First-principles data

Task: estimate the LDA result for cubic K2SeBr6 (space group Fm-3m) (pressurized to 3 GPa).
Answer: calculated Eg (direct) 1.605 eV

Task: estimate the HSE06@PBE result for orthorhombic Hf3ZrO8 (space group Amm2) (+1% uniaxial deformation along [001]).
Answer: calculated Eg (direct) 6.479 eV

Q: What does BLYP give for willemite-II Si3N4?
A: The calculated Eg (direct) is 4.246 eV.
When Si3N4 (Fd-3m) is measured, the band gap is 5.05 eV.

Task: estimate the PBE+SOC result for an ultrathin sheet of InS (uniaxial ΔL/L0 = -0.75% along the in-plane direction orthogonal to a shortest lattice vector).
Answer: calculated Eg (direct) 2.270 eV

Task: estimate the HSE06 result for ZnHgSSe (space group R3m) (on the lattice of CdHgSSe).
Answer: calculated Eg (direct) 0.942 eV

Q: What does HSE06 give for macedonite (PbTiO3)?
A: The calculated Eg (direct) is 3.554 eV.

Q: What does PBEsol give for tetragonal Hf2ZrSiO8 (space group I-4m2) (+0.75% equibiaxial strain in (001))?
A: The calculated Eg (direct) is 4.250 eV.

Task: estimate the PBEsol result for monoclinic GaAlAs2 (space group Cm).
Answer: calculated Eg (direct) 0.844 eV